Computed values

At the PBEsol level, Hf1 N2 Ti1 [P4/mmm] shows a lattice parameter a of 3.096 Å and a c-axis length of 4.367 Å.
According to PBEsol, a (11-20) film of TaN (about 9 Å thick, with W for the outermost Ta) has a WF of 4.82 eV.
At the optB88-vdW level, As substituting for Sn (next to 2 Ge and 2 Sn) in Sn2GeSi [Pmm2] (under +0.5% of biaxial strain in the (001) plane ({001} on the underlying tetragonal axes), 12.5% As) shows a density of states within about 0.4 eV of the Fermi energy of 0.174 states/eV per atom.
According to PBE, the (100) Al3 In2 P5 surface [Imm2] (thickness t = 6.0 Å) has a valence band maximum below the vacuum level of 5.44 eV.
At the r2SCAN level, P incorporated on the Se sublattice in Nb1 Se2 Te2 W1 [P-6m2] (1 in every 8 substituted) (remark: doubtful) shows a density of states within about 0.4 eV of the Fermi energy of 0.555 states/eV per atom.
According to r2SCAN, the (001) surface of orthorhombic NiGe [Pnma] (8.6 Å film) has a γ_surf of 1.58 J/m2.
At the PBEsol+D3(BJ) level, a neutral N vacancy defect (site 5 of 8) in Ge3 N8 Si3 [Pm] (28-atom supercell, referenced to the pure elements) (remark: doubtful: it includes the strain energy of another functional's geometry) shows a formation energy of 2.94 eV.
At the vdW-DF-cx level, the (010) Ca1 F4 Zn1 surface [Cmmm] (thickness t = 14.1 Å) shows a γ_surf of 0.65 J/m2.
According to r2SCAN, a film, in (110) orientation, of caesium iodide (≈10 Å thick, Cs → Rb substitution at the outermost Cs sites) has a valence band maximum below the vacuum level of 5.31 eV.
At the PBE level, Ba1 H3 N1 O6 Sr1 [P-6] shows a conduction-band effective mass of 3.13 m0.
At the r2SCAN+D3(BJ) level, S1 Se5 Sn3 [P31m] shows a calculated largest E_g near the Fermi energy of 1.044 eV and a calculated energy gap between occupied and unoccupied states of 1.044 eV. When S1 Se5 Sn3 (alloy, P-3m1) is measured, the optical gap is 1.41 eV (300 K, piezoreflectance).
According to MACE-MPA-0+D3(BJ) (machine-learned potential), M-yttrium orthoniobate has a formation energy of -3.31 eV atom⁻¹.